Calculated properties

Formula, Symmetry, Case, lab value, Method, Remark, Result
rocksalt lead(II) selenide, -, -, volume 28.71 Å³/atom (diffraction), DFT-PBEsol, -, volume 28.4 Å³ per atom
F2GeO4V2, Pnma, (100) plane strained biaxially by +1%, -, DFT-PBEsol, -, net moment 0.44 μB per atom
θ-TaN, P-6m2, -, volume 10.78 Å³/atom (diffraction), DFT-PBEsol, -, volume 10.7 Å³ per atom
rocksalt vanadium monohydride, -, -, -, DFT (LDA), without LO-TO splitting, top optical phonon 1069 cm⁻¹
Mg2O6SiSn, R3, -, -, MACE-MPA-0 (machine-learned potential), -, volume 10.4 Å³ per atom
C5TaW4, P-6m2, -, -, DFT-r2SCAN, doubtful: it includes the strain energy of another functional's geometry, energy of formation -0.23 eV per atom
ordered In0.375Al0.625N, P3m1, [1-100]–[0001] shear strain: +0.75%, -, DFT-PBEsol, -, mean electron mass 0.19 electron masses
wurtzite magnesium selenide, -, (11-20) plane strained biaxially by +1.5%, "unstrained MgSe (zinc blende, F-43m): band gap 4.05 eV (300 K)", PBEsol+D3(BJ), -, calculated band gap 2.57 eV